Relaxed structures from a DFT study of interstitial Ta in Sb2Se3 (Pnma)

They can include metastable forms and reference structures, such as a clean host or a free molecule. Learned potentials proposed many of the starting structures, and made any amorphous part.

A periodic cell (Sb24Se36Ta, charge +4, atomic moments summing to 0.6 μB), relaxed in r2SCAN+rVV10 with forces of up to 0.28 eV/Å left:
61
Lattice="0 0 -11.609 0 -11.9659 0 -12.0115 0 0" pbc="T T T"
Sb -4.338 -5.007 -11.282
Sb -4.312 -9.046 -11.132
Sb -4.331 -0.977 -11.143
Se -10.275 -9.182 -10.907
Se -10.515 -4.985 -10.882
Se -10.297 -0.839 -10.907
Se -6.77 -5.024 -10.267
Ta -8.531 -10.998 -10.053
Se -6.798 -9.04 -10.091
Se -6.811 -0.993 -10.086
Sb -11.84 -10.973 -9.729
Se -3.463 -10.994 -9.361
Se -3.59 -7.031 -9.441
Sb -11.631 -6.929 -9.411
Sb -11.624 -2.999 -9.444
Se -3.6 -2.996 -9.446
Se -9.434 -6.99 -7.976
Se -9.441 -2.949 -7.972
Se -9.626 -10.961 -7.876
Sb -5.646 -10.938 -7.697
Sb -5.7 -6.952 -7.74
Sb -5.707 -3.012 -7.74
Se -0.556 -4.981 -7.444
Se -0.627 -8.915 -7.225
Se -0.631 -1.004 -7.211
Se -4.436 -4.979 -6.487
Se -4.436 -8.888 -6.418
Se -4.451 -1.033 -6.446
Sb -10.18 -4.959 -6.285
Sb -10.346 -8.772 -5.986
Sb -10.341 -1.141 -5.995
Sb -1.723 -10.909 -5.421
Se -7.455 -11.029 -5.304
Sb -1.794 -6.897 -5.285
Sb -1.798 -2.945 -5.257
Se -7.529 -6.974 -5.221
Se -7.528 -3.11 -5.223
Se -11.405 -10.94 -4.261
Se -11.375 -6.887 -4.273
Se -11.378 -3.032 -4.28
Sb -6.281 -8.992 -3.967
Sb -6.271 -1.075 -3.983
Sb -6.318 -5.038 -3.814
Se -2.5 -8.923 -3.549
Se -2.469 -4.948 -3.457
Se -2.507 -0.962 -3.544
Se -8.625 -1.097 -2.553
Se -8.632 -8.947 -2.548
Se -8.578 -5.025 -2.316
Sb -0.347 -8.889 -2.035
Sb -0.345 -0.951 -2.021
Se -5.353 -11.005 -1.753
Sb -0.337 -4.924 -1.719
Se -5.431 -7.066 -1.533
Se -5.431 -2.973 -1.52
Sb -7.838 -11.01 -1.201
Se -1.505 -10.9 -0.626
Sb -7.808 -6.974 -0.512
Se -1.506 -6.974 -0.523
Sb -7.823 -3.107 -0.518
Se -1.504 -2.856 -0.519

A periodic cell (Sb24Se36Ta, charge +2, atomic moments summing to 0.6 μB), relaxed in r2SCAN+rVV10 with forces of up to 0.12 eV/Å left:
61
Lattice="0 0 -11.609 0 -11.9659 0 -12.0115 0 0" pbc="T T T"
Sb -4.222 -9.016 -11.258
Sb -4.241 -4.998 -11.247
Sb -4.257 -1.028 -11.23
Se -10.531 -1.05 -10.981
Se -10.591 -4.986 -10.887
Se -10.287 -9.013 -10.59
Se -6.596 -9.005 -10.172
Se -6.622 -4.99 -10.175
Se -6.622 -1.089 -10.134
Sb -11.855 -2.988 -9.746
Sb -11.738 -11.069 -9.549
Se -3.462 -11.013 -9.419
Sb -11.768 -6.966 -9.382
Se -3.449 -7.015 -9.431
Se -3.429 -3.024 -9.382
Sb -5.705 -11.055 -7.991
Se -9.598 -11.02 -8.006
Sb -5.682 -6.925 -7.969
Se -9.629 -2.987 -8.008
Se -9.583 -6.976 -7.912
Sb -5.568 -2.979 -7.833
Se -0.727 -9.011 -7.264
Se -0.696 -5.003 -7.28
Se -0.734 -0.933 -7.16
Se -4.57 -8.987 -6.616
Se -4.474 -5.028 -6.464
Se -4.482 -0.946 -6.455
Sb -10.292 -1.098 -6.263
Sb -10.329 -4.908 -6.164
Sb -10.383 -8.952 -6.143
Sb -1.94 -6.842 -5.51
Se -7.612 -11.062 -5.318
Sb -1.835 -11.074 -5.324
Se -7.577 -7.062 -5.267
Sb -1.884 -2.958 -5.286
Se -7.536 -3.074 -5.226
Sb -6.202 -9.076 -4.319
Se -11.639 -7.089 -4.261
Se -11.466 -3.008 -4.31
Se -11.604 -10.769 -3.939
Sb -6.35 -5.063 -3.865
Sb -6.413 -1.055 -3.883
Se -2.977 -8.822 -3.702
Se -2.566 -4.974 -3.534
Se -2.569 -1.055 -3.483
Ta -0.975 -9.164 -2.378
Se -8.346 -9.078 -2.272
Se -8.534 -5.048 -2.318
Se -8.584 -1.028 -2.303
Sb -0.365 -4.956 -1.966
Sb -0.313 -1.082 -1.945
Se -5.228 -6.976 -1.561
Se -5.384 -3.027 -1.598
Se -5.338 -11.034 -1.509
Sb -10.659 -7.986 -1.374
Se -1.495 -10.913 -0.755
Se -1.37 -7.223 -0.71
Sb -7.779 -3.057 -0.572
Se -1.59 -3.008 -0.586
Sb -7.71 -11.058 -0.463
Sb -7.595 -7.007 -0.508

A periodic cell (Sb24Se36Ta, charge +2, atomic moments summing to 0.5 μB), relaxed in r2SCAN+rVV10 with forces of up to 0.10 eV/Å left:
61
Lattice="0 0 -11.609 0 -11.9659 0 -12.0115 0 0" pbc="T T T"
Sb -4.269 -8.954 -11.189
Sb -4.298 -4.954 -11.18
Sb -4.309 -0.999 -11.166
Se -10.485 -9.041 -10.988
Se -10.474 -1.012 -10.93
Se -10.515 -5.059 -10.846
Se -6.638 -8.963 -10.102
Se -6.683 -4.997 -10.122
Se -6.698 -0.966 -10.087
Sb -11.837 -10.967 -9.77
Sb -11.851 -7.096 -9.67
Se -3.417 -10.959 -9.381
Se -3.466 -6.961 -9.375
Sb -11.769 -3.031 -9.441
Se -3.565 -2.986 -9.319
Se -9.617 -11.023 -8.135
Se -9.562 -7.104 -8.148
Se -9.506 -3 -8.129
Sb -5.602 -10.918 -7.839
Sb -5.631 -6.974 -7.803
Sb -5.747 -2.96 -7.788
Se -0.633 -5.048 -7.45
Se -0.69 -0.992 -7.302
Se -0.737 -9.06 -7.22
Se -4.464 -8.93 -6.407
Sb -10.228 -5.177 -6.362
Se -4.53 -4.93 -6.399
Se -4.514 -0.987 -6.419
Sb -10.259 -9.034 -6.282
Sb -10.235 -0.971 -6.319
Sb -1.793 -2.982 -5.789
Sb -1.738 -7.131 -5.414
Se -7.554 -11.014 -5.249
Sb -1.71 -10.954 -5.232
Se -7.584 -7 -5.226
Se -7.628 -3.028 -5.206
Se -11.32 -7.008 -4.51
Se -11.463 -3.114 -4.468
Se -11.306 -11.02 -4.309
Sb -6.364 -5.015 -3.943
Sb -6.36 -1.037 -3.944
Sb -6.412 -9.01 -3.832
Se -2.465 -1.225 -3.57
Se -2.433 -8.945 -3.514
Se -2.547 -5.024 -3.399
Ta -1.212 -3.19 -2.588
Se -8.589 -8.974 -2.286
Se -8.546 -1.006 -2.269
Se -8.538 -4.954 -2.245
Sb -0.21 -8.876 -1.83
Sb -11.521 -5.496 -1.69
Sb -11.623 -0.752 -1.726
Se -5.369 -10.955 -1.549
Se -5.386 -6.974 -1.53
Se -5.377 -2.97 -1.483
Se -1.433 -10.979 -0.712
Sb -7.745 -10.97 -0.489
Sb -7.761 -6.984 -0.484
Se -1.525 -6.972 -0.54
Sb -7.732 -2.994 -0.407
Se -1.654 -2.713 -0.277

A periodic cell (Sb24Se36Ta, charge +1), relaxed in r2SCAN+rVV10 with forces of up to 0.10 eV/Å left:
61
Lattice="0 0 -11.609 0 -11.9659 0 -12.0115 0 0" pbc="T T T"
Sb -3.747 -9 -11.369
Sb -4.015 -1.395 -11.32
Sb -4.253 -5.177 -11.181
Ta -6.009 -10.663 -11.121
Se -10.581 -8.951 -10.99
Se -10.422 -5 -11.015
Se -10.462 -1.054 -10.927
Se -6.494 -1.081 -10.262
Se -6.676 -5.047 -10.196
Se -7.154 -8.929 -9.911
Sb -11.731 -10.986 -9.647
Se -3.797 -11.045 -9.57
Sb -11.705 -6.912 -9.623
Sb -11.647 -3.062 -9.605
Se -3.53 -7.122 -9.411
Se -3.416 -3.173 -9.365
Se -9.547 -10.955 -8.056
Se -9.549 -6.937 -8.055
Se -9.477 -3.017 -8.047
Sb -5.723 -7.063 -7.821
Sb -5.627 -3.024 -7.776
Sb -5.868 -11.016 -7.472
Se -0.662 -8.929 -7.294
Se -0.641 -0.979 -7.321
Se -0.651 -4.968 -7.22
Se -4.475 -9.026 -6.47
Se -4.439 -5.041 -6.515
Se -4.406 -1.009 -6.464
Sb -10.285 -8.966 -6.29
Sb -10.279 -1.006 -6.272
Sb -10.255 -4.963 -6.212
Sb -1.728 -2.944 -5.359
Sb -1.72 -10.922 -5.333
Sb -1.731 -6.903 -5.322
Se -7.531 -7.054 -5.226
Se -7.468 -3.071 -5.238
Se -7.488 -11.071 -5.147
Se -11.345 -2.957 -4.351
Se -11.344 -10.94 -4.326
Se -11.373 -6.952 -4.259
Sb -6.287 -5.082 -3.968
Sb -6.307 -9.019 -3.781
Sb -6.232 -1.095 -3.788
Se -2.481 -8.949 -3.537
Se -2.474 -4.909 -3.531
Se -2.417 -0.968 -3.524
Se -8.631 -8.931 -2.453
Se -8.538 -1.078 -2.408
Se -8.483 -5.008 -2.342
Sb -0.293 -8.922 -1.987
Sb -0.25 -4.914 -2.022
Sb -0.218 -0.971 -1.971
Se -5.148 -11.006 -1.8
Se -5.315 -3.083 -1.567
Se -5.352 -7.086 -1.537
Sb -8.652 -10.958 -0.72
Se -1.461 -6.854 -0.686
Se -1.442 -10.97 -0.619
Se -1.458 -2.923 -0.602
Sb -7.761 -6.962 -0.53
Sb -7.742 -3.035 -0.539

A periodic cell (Sb24Se36Ta, charge +1), relaxed in r2SCAN+rVV10:
61
Lattice="0 0 -11.609 0 -11.9659 0 -12.0115 0 0" pbc="T T T"
Sb -3.929 -8.51 -11.358
Ta -5.711 -11.32 -11.081
Sb -4.255 -4.744 -11.107
Se -10.466 -5.059 -11.016
Se -10.536 -1.104 -10.972
Se -10.483 -8.998 -10.924
Sb -3.263 -0.891 -10.926
Se -6.469 -9 -10.23
Se -6.661 -4.952 -10.12
Se -6.965 -1.087 -9.933
Sb -11.78 -11.044 -9.725
Sb -11.748 -3.124 -9.702
Sb -11.702 -6.987 -9.612
Se -3.689 -10.82 -9.382
Se -3.44 -6.829 -9.34
Se -3.474 -2.957 -9.189
Se -9.572 -11.011 -8.07
Se -9.512 -6.986 -8.059
Se -9.574 -3.059 -8.073
Sb -5.771 -2.894 -7.761
Sb -5.678 -6.955 -7.739
Sb -5.948 -10.899 -7.351
Se -0.668 -8.99 -7.309
Se -0.68 -1.039 -7.275
Se -0.673 -4.977 -7.217
Se -4.458 -8.93 -6.388
Se -4.509 -4.95 -6.448
Se -4.514 -0.913 -6.413
Sb -10.293 -9.007 -6.284
Sb -10.279 -1.038 -6.342
Sb -10.272 -5.038 -6.242
Sb -1.748 -6.979 -5.385
Sb -1.754 -3.005 -5.36
Sb -1.733 -10.968 -5.324
Se -7.517 -7.019 -5.19
Se -7.523 -10.974 -5.065
Se -7.552 -2.998 -5.137
Se -11.357 -10.981 -4.305
Se -11.377 -7.006 -4.34
Se -11.413 -3.033 -4.24
Sb -6.334 -4.959 -3.858
Sb -6.271 -8.932 -3.751
Sb -6.291 -1.059 -3.682
Se -2.536 -5.02 -3.551
Se -2.434 -8.96 -3.523
Se -2.48 -0.989 -3.524
Se -8.521 -8.994 -2.272
Se -8.534 -5.066 -2.266
Se -8.603 -1.031 -2.335
Sb -0.313 -4.977 -2.126
Sb -0.231 -8.9 -2.015
Sb -0.262 -0.983 -2.047
Se -5.055 -11.006 -1.786
Se -5.31 -6.905 -1.508
Se -5.387 -2.971 -1.55
Se -1.458 -3.017 -0.687
Se -1.395 -10.893 -0.63
Se -1.484 -6.99 -0.595
Sb -8.437 -11.066 -0.519
Sb -7.765 -3.105 -0.496
Sb -7.728 -7.058 -0.446

A periodic cell (Sb24Se36Ta, atomic moments summing to 0.5 μB), relaxed in r2SCAN+rVV10 with forces of up to 0.10 eV/Å left:
61
Lattice="0 0 -11.609 0 -11.9659 0 -12.0115 0 0" pbc="T T T"
Sb -3.964 -8.506 -11.343
Ta -5.73 -11.332 -11.076
Sb -4.258 -4.741 -11.111
Se -10.472 -5.053 -11.007
Se -10.539 -1.104 -10.964
Sb -3.285 -0.89 -10.96
Se -10.491 -8.997 -10.921
Se -6.47 -9.004 -10.227
Se -6.656 -4.967 -10.114
Se -6.976 -1.111 -9.942
Sb -11.789 -11.048 -9.715
Sb -11.767 -3.125 -9.688
Sb -11.719 -6.986 -9.62
Se -3.695 -10.827 -9.397
Se -3.452 -6.822 -9.337
Se -3.49 -2.942 -9.209
Se -9.569 -11.004 -8.082
Se -9.521 -6.979 -8.065
Se -9.571 -3.053 -8.079
Sb -5.683 -6.942 -7.695
Sb -5.769 -2.88 -7.717
Sb -5.952 -10.925 -7.301
Se -0.665 -8.988 -7.316
Se -0.677 -1.04 -7.28
Se -0.67 -4.979 -7.224
Se -4.467 -8.961 -6.376
Se -4.495 -4.952 -6.443
Se -4.497 -0.95 -6.387
Sb -10.287 -9 -6.292
Sb -10.273 -1.032 -6.342
Sb -10.263 -5.027 -6.241
Sb -1.758 -6.979 -5.382
Sb -1.749 -3.012 -5.358
Sb -1.74 -10.961 -5.317
Se -7.523 -6.982 -5.21
Se -7.553 -2.964 -5.151
Se -7.532 -10.964 -5.059
Se -11.358 -10.978 -4.302
Se -11.374 -7.003 -4.345
Se -11.399 -3.019 -4.24
Sb -6.34 -4.97 -3.896
Sb -6.259 -8.954 -3.773
Sb -6.279 -1.077 -3.694
Se -2.438 -8.957 -3.519
Se -2.526 -5.023 -3.545
Se -2.467 -0.989 -3.521
Se -8.507 -9.003 -2.276
Se -8.522 -5.069 -2.273
Se -8.592 -1.041 -2.331
Sb -0.291 -4.98 -2.114
Sb -0.216 -8.892 -2.015
Sb -0.241 -0.975 -2.045
Se -5.064 -10.977 -1.789
Se -5.383 -2.964 -1.557
Se -5.32 -6.897 -1.524
Se -1.446 -3.016 -0.693
Se -1.391 -10.888 -0.643
Se -1.481 -6.982 -0.607
Sb -8.434 -11.077 -0.513
Sb -7.751 -3.121 -0.49
Sb -7.729 -7.074 -0.447

A periodic cell (Sb24Se36Ta, charge -1), relaxed in r2SCAN+rVV10 with forces of up to 0.18 eV/Å left:
61
Lattice="0 0 -11.609 0 -11.9659 0 -12.0115 0 0" pbc="T T T"
Se -10.594 -9.002 -11.052
Sb -3.865 -8.96 -11.085
Sb -4.202 -5.062 -11.098
Sb -4.159 -0.899 -11.14
Se -10.475 -5.048 -11.01
Se -10.45 -1.018 -11.022
Se -6.595 -1.056 -10.272
Se -6.605 -4.915 -10.154
Se -7.326 -9.002 -9.813
Sb -11.774 -11.027 -9.749
Sb -11.824 -6.999 -9.72
Sb -11.648 -3.022 -9.643
Se -3.413 -2.949 -9.332
Se -3.487 -10.903 -9.216
Se -3.425 -7.098 -9.195
Ta -5.28 -8.957 -8.612
Se -9.637 -10.954 -8.09
Se -9.662 -7.003 -8.106
Se -9.459 -2.997 -8.109
Sb -5.568 -2.929 -7.731
Sb -6.486 -11.431 -7.505
Sb -6.523 -6.462 -7.531
Se -0.63 -4.973 -7.369
Se -0.633 -0.996 -7.356
Se -0.704 -8.964 -7.283
Se -4.493 -5.024 -6.518
Se -4.46 -0.868 -6.45
Sb -10.258 -5.001 -6.313
Sb -10.269 -1.003 -6.311
Sb -10.331 -8.976 -6.224
Se -4.288 -8.945 -6.212
Sb -1.792 -10.924 -5.393
Sb -1.781 -7.003 -5.391
Sb -1.751 -2.987 -5.395
Se -7.443 -10.922 -5.069
Se -7.449 -7.111 -5.13
Se -7.428 -3.03 -5.091
Se -11.348 -6.961 -4.355
Se -11.359 -2.989 -4.422
Se -11.358 -10.977 -4.343
Sb -5.882 -9.004 -3.979
Sb -6.213 -5.01 -3.77
Sb -6.157 -1.074 -3.77
Se -2.461 -4.934 -3.565
Se -2.459 -1.011 -3.56
Se -2.42 -8.962 -3.544
Se -8.343 -8.975 -2.35
Se -8.451 -5.053 -2.313
Se -8.42 -0.981 -2.322
Sb -0.196 -8.932 -2.014
Sb -0.264 -4.9 -2.001
Sb -0.257 -1.011 -2.037
Se -5.253 -3.032 -1.566
Se -5.221 -10.947 -1.437
Se -5.242 -6.997 -1.355
Se -1.456 -10.971 -0.738
Se -1.484 -6.884 -0.749
Sb -7.674 -10.98 -0.581
Sb -7.719 -7.024 -0.566
Se -1.496 -2.947 -0.637
Sb -7.627 -2.988 -0.428

A periodic cell (Sb24Se36Ta, charge -1), relaxed in r2SCAN+rVV10 with forces of up to 0.13 eV/Å left:
61
Lattice="0 0 -11.609 0 -11.9659 0 -12.0115 0 0" pbc="T T T"
Sb -4.238 -8.911 -11.067
Sb -4.345 -5.046 -11.052
Sb -4.333 -1.038 -11.102
Se -10.59 -4.981 -10.964
Se -10.536 -8.896 -10.903
Se -10.567 -1.074 -10.831
Se -6.7 -9.065 -10.192
Se -6.761 -1 -10.119
Se -6.738 -4.998 -9.979
Sb -11.745 -10.936 -9.617
Sb -11.872 -6.946 -9.646
Sb -11.86 -3.04 -9.609
Se -3.564 -10.984 -9.266
Se -3.574 -2.953 -9.256
Se -3.531 -7.005 -9.249
Se -9.682 -6.932 -8.109
Se -9.611 -2.977 -8.056
Se -9.555 -10.916 -8.021
Sb -5.764 -10.879 -7.733
Sb -5.867 -6.877 -7.716
Sb -5.78 -2.99 -7.743
Se -0.692 -0.938 -7.25
Se -0.724 -8.913 -7.243
Se -0.786 -4.932 -7.241
Se -4.53 -4.969 -6.458
Se -4.543 -8.979 -6.355
Se -4.523 -0.9 -6.411
Sb -10.307 -4.983 -6.294
Sb -10.31 -8.956 -6.235
Sb -10.313 -0.979 -6.241
Se -7.793 -6.53 -5.632
Sb -1.767 -10.858 -5.291
Sb -1.763 -6.872 -5.34
Sb -1.77 -2.91 -5.303
Se -7.677 -10.855 -5.119
Se -7.499 -2.864 -5.054
Se -11.371 -10.893 -4.281
Se -11.416 -6.909 -4.258
Se -11.4 -2.921 -4.257
Sb -6.295 -8.917 -4.047
Sb -6.529 -5.022 -3.961
Sb -5.411 -1.65 -3.943
Se -2.488 -8.895 -3.497
Se -2.574 -4.898 -3.511
Se -2.373 -0.911 -3.471
Ta -6.715 -11.32 -2.668
Se -8.476 -9.102 -2.303
Se -8.626 -5.07 -2.25
Se -8.702 -1.004 -2.242
Sb -0.296 -8.856 -1.973
Sb -0.387 -4.886 -1.985
Sb -0.196 -0.921 -1.886
Se -4.613 -10.966 -1.656
Se -5.34 -6.978 -1.364
Se -5.447 -3.069 -1.354
Se -1.584 -6.892 -0.642
Se -1.566 -2.873 -0.59
Se -1.374 -10.877 -0.533
Sb -7.892 -3.06 -0.478
Sb -7.76 -7.159 -0.441
Sb -8.037 -11.11 -0.213

A periodic cell (Sb24Se36Ta, charge +1), relaxed in r2SCAN+rVV10 with forces of up to 0.13 eV/Å left:
61
Lattice="0 0 -11.609 0 -11.9659 0 -12.0115 0 0" pbc="T T T"
Sb -4.262 -9.019 -11.299
Sb -4.257 -5.011 -11.317
Sb -4.277 -1.006 -11.302
Se -10.431 -1.088 -10.838
Se -10.334 -8.957 -10.68
Se -10.407 -4.913 -10.724
Se -6.639 -5.006 -10.258
Se -6.667 -9.01 -10.249
Se -6.655 -1.082 -10.217
Se -3.519 -11.013 -9.466
Se -3.487 -7.03 -9.492
Sb -11.804 -2.964 -9.512
Se -3.466 -3.042 -9.454
Sb -11.79 -10.967 -9.402
Sb -11.804 -7.059 -9.356
Se -9.554 -10.99 -8.054
Sb -5.766 -10.996 -8.021
Sb -5.73 -6.975 -8.022
Sb -5.657 -2.975 -7.963
Se -9.586 -2.947 -7.963
Se -9.596 -6.966 -7.922
Se -0.677 -9.005 -7.404
Se -0.731 -5.015 -7.29
Se -0.709 -0.888 -7.281
Se -4.591 -8.983 -6.629
Se -4.538 -5.034 -6.572
Se -4.546 -0.949 -6.565
Sb -10.326 -1.032 -6.281
Sb -10.401 -8.871 -6.138
Sb -10.409 -4.93 -6.05
Se -7.614 -11.068 -5.354
Sb -1.967 -6.72 -5.41
Se -7.592 -7.054 -5.321
Se -7.51 -3.076 -5.295
Sb -2.052 -2.978 -5.221
Sb -1.938 -11.136 -5.076
Se -11.536 -6.948 -4.4
Se -11.55 -2.936 -4.444
Sb -6.298 -9.066 -4.238
Sb -6.253 -5.056 -4.006
Sb -6.308 -1.06 -4.031
Se -11.695 -10.645 -3.802
Se -2.994 -8.98 -3.613
Se -2.551 -4.956 -3.544
Se -2.606 -1.112 -3.438
Se -8.447 -9.065 -2.367
Se -8.495 -5.038 -2.408
Se -8.541 -1.032 -2.396
Ta -1.146 -9.416 -2.07
Se -5.363 -3.042 -1.683
Se -5.372 -11.041 -1.583
Se -5.283 -7.003 -1.641
Sb -11.708 -1.514 -1.565
Sb -11.519 -4.438 -1.537
Sb -10.931 -7.861 -1.428
Se -1.46 -7.318 -0.693
Sb -7.76 -3.04 -0.656
Se -1.542 -11.206 -0.599
Sb -7.756 -11.042 -0.567
Sb -7.654 -7.03 -0.598
Se -1.523 -3.081 -0.445

A periodic cell (Sb24Se36Ta, charge +1, atomic moments summing to 1 μB), relaxed in r2SCAN+rVV10 with forces of up to 0.12 eV/Å left:
61
Lattice="0 0 -11.609 0 -11.9659 0 -12.0115 0 0" pbc="T T T"
Sb -4.272 -9 -11.266
Sb -4.276 -4.976 -11.255
Sb -4.3 -1.027 -11.219
Se -10.512 -1.069 -11.058
Se -10.582 -4.992 -10.904
Se -10.358 -9.021 -10.712
Se -6.669 -8.997 -10.178
Se -6.66 -4.997 -10.185
Se -6.68 -1.076 -10.128
Sb -11.822 -2.967 -9.763
Sb -11.738 -11.085 -9.485
Se -3.465 -7.016 -9.451
Se -3.5 -10.995 -9.426
Sb -11.789 -7.058 -9.419
Se -3.475 -3.016 -9.402
Se -9.542 -11.034 -8.077
Se -9.584 -2.947 -8.067
Sb -5.726 -11.033 -7.974
Se -9.558 -7.009 -7.977
Sb -5.669 -6.915 -7.937
Sb -5.629 -2.983 -7.827
Se -0.677 -9.038 -7.328
Se -0.674 -4.993 -7.3
Se -0.687 -0.9 -7.131
Se -4.556 -8.979 -6.588
Se -4.454 -5.008 -6.479
Se -4.492 -0.949 -6.493
Sb -10.23 -1.119 -6.284
Sb -10.325 -8.955 -6.225
Sb -10.308 -4.945 -6.178
Sb -1.838 -6.831 -5.485
Sb -1.845 -11.08 -5.27
Se -7.6 -11.047 -5.309
Se -7.562 -7.04 -5.273
Sb -1.832 -2.988 -5.27
Se -7.518 -3.056 -5.242
Se -11.436 -6.952 -4.427
Sb -6.214 -9.057 -4.281
Se -11.404 -3.011 -4.319
Sb -6.384 -1.047 -3.884
Se -11.683 -10.659 -3.792
Sb -6.331 -5.042 -3.844
Se -2.916 -8.858 -3.643
Se -2.46 -5.005 -3.519
Se -2.576 -1.079 -3.489
Se -8.41 -9.062 -2.299
Se -8.535 -5.027 -2.332
Se -8.586 -1.022 -2.326
Ta -1.097 -9.275 -2.101
Sb -0.198 -4.946 -1.899
Sb -0.306 -1.113 -1.905
Se -5.28 -6.981 -1.577
Se -5.39 -3.017 -1.611
Se -5.38 -11.017 -1.518
Sb -10.745 -7.898 -1.507
Se -1.606 -11.111 -0.599
Se -1.431 -7.24 -0.615
Se -1.574 -3.052 -0.567
Sb -7.817 -3.024 -0.579
Sb -7.749 -11.041 -0.46
Sb -7.639 -7.009 -0.496

A periodic cell (Sb24Se36Ta, atomic moments summing to 0.5 μB), relaxed in r2SCAN+rVV10:
61
Lattice="0 0 -11.609 0 -11.9659 0 -12.0115 0 0" pbc="T T T"
Sb -4.266 -9.006 -11.281
Sb -4.27 -4.991 -11.265
Sb -4.31 -0.997 -11.247
Se -10.445 -1.096 -10.898
Se -10.322 -9 -10.761
Se -10.448 -4.911 -10.782
Se -6.672 -8.997 -10.219
Se -6.659 -5.007 -10.216
Se -6.679 -1.059 -10.142
Sb -11.795 -10.998 -9.479
Se -3.492 -7.019 -9.455
Sb -11.812 -3.005 -9.533
Se -3.539 -10.989 -9.423
Sb -11.8 -7.082 -9.377
Se -3.498 -3.032 -9.407
Se -9.538 -10.999 -8.138
Sb -5.772 -10.977 -7.982
Se -9.549 -7.029 -7.989
Sb -5.717 -6.953 -7.961
Se -9.529 -2.897 -8.019
Sb -5.698 -2.964 -7.907
Se -0.657 -9.025 -7.434
Se -0.668 -5.047 -7.412
Se -0.697 -0.869 -7.287
Se -4.57 -8.966 -6.597
Se -4.541 -5.011 -6.537
Se -4.563 -0.937 -6.536
Sb -10.291 -1.03 -6.314
Sb -10.361 -8.934 -6.213
Sb -10.356 -4.944 -6.161
Sb -1.932 -6.76 -5.399
Se -7.625 -11.043 -5.327
Se -7.582 -7.035 -5.273
Se -7.53 -3.055 -5.261
Sb -2.015 -3.032 -5.241
Sb -1.886 -11.172 -5.114
Se -11.475 -6.944 -4.47
Se -11.488 -2.978 -4.519
Sb -6.287 -9.063 -4.208
Sb -6.244 -5.04 -3.964
Sb -6.344 -1.039 -3.993
Se -11.685 -10.631 -3.768
Se -2.972 -8.992 -3.621
Se -2.535 -4.984 -3.539
Se -2.595 -1.174 -3.47
Se -8.424 -9.06 -2.351
Se -8.476 -5.019 -2.375
Se -8.542 -1.019 -2.353
Ta -1.172 -9.421 -2.06
Se -5.296 -6.998 -1.609
Sb -11.552 -4.399 -1.626
Se -5.368 -3.017 -1.633
Sb -11.815 -1.488 -1.588
Se -5.382 -11.019 -1.536
Sb -10.96 -7.843 -1.478
Se -1.474 -7.311 -0.708
Se -1.633 -11.202 -0.578
Sb -7.666 -7.025 -0.552
Sb -7.776 -3.028 -0.612
Sb -7.774 -11.014 -0.512
Se -1.558 -3.11 -0.446

A periodic cell (Sb24Se36Ta, atomic moments summing to 0.6 μB), relaxed in r2SCAN+rVV10 with forces of up to 0.14 eV/Å left:
61
Lattice="0 0 -11.609 0 -11.9659 0 -12.0115 0 0" pbc="T T T"
Se -10.564 -9.028 -11.076
Sb -3.842 -8.913 -11.139
Sb -4.173 -4.96 -11.144
Sb -4.199 -0.837 -11.103
Se -10.463 -5.071 -11.019
Se -10.451 -1.056 -11.04
Se -6.585 -4.939 -10.192
Se -6.612 -1.007 -10.156
Sb -11.734 -11.045 -9.77
Se -7.27 -8.959 -9.804
Sb -11.79 -7.034 -9.727
Sb -11.642 -3.049 -9.656
Se -3.423 -2.965 -9.338
Se -3.482 -10.824 -9.217
Se -3.364 -7.011 -9.245
Ta -5.19 -8.792 -8.644
Se -9.592 -11.003 -8.093
Se -9.639 -7.032 -8.104
Se -9.459 -3.025 -8.107
Sb -5.588 -2.968 -7.754
Sb -6.351 -11.281 -7.517
Sb -6.535 -6.385 -7.505
Se -0.628 -5.01 -7.362
Se -0.639 -1.016 -7.369
Se -0.686 -8.997 -7.306
Se -4.484 -4.997 -6.481
Se -4.488 -0.892 -6.482
Sb -10.253 -5.021 -6.318
Sb -10.29 -1.043 -6.3
Se -4.354 -9.069 -6.245
Sb -10.321 -9.019 -6.25
Sb -1.78 -10.947 -5.407
Sb -1.762 -7.009 -5.392
Sb -1.749 -3.009 -5.418
Se -7.514 -10.967 -5.08
Se -7.455 -7.061 -5.083
Se -7.451 -3.018 -5.091
Se -11.357 -6.999 -4.357
Se -11.362 -3.014 -4.434
Se -11.364 -11 -4.345
Sb -6.057 -9.028 -3.84
Sb -6.184 -4.981 -3.762
Sb -6.198 -1.071 -3.791
Se -2.451 -8.987 -3.563
Se -2.436 -4.963 -3.581
Se -2.486 -1.035 -3.584
Se -8.38 -8.985 -2.316
Se -8.434 -5.011 -2.285
Se -8.426 -0.97 -2.291
Sb -0.294 -1.035 -2.051
Sb -0.242 -8.963 -2.036
Sb -0.245 -4.921 -1.998
Se -5.24 -6.997 -1.451
Se -5.253 -2.973 -1.518
Se -5.247 -10.912 -1.369
Se -1.47 -6.9 -0.75
Se -1.475 -11.006 -0.725
Se -1.506 -2.981 -0.639
Sb -7.698 -10.982 -0.501
Sb -7.667 -6.987 -0.521
Sb -7.655 -2.999 -0.447
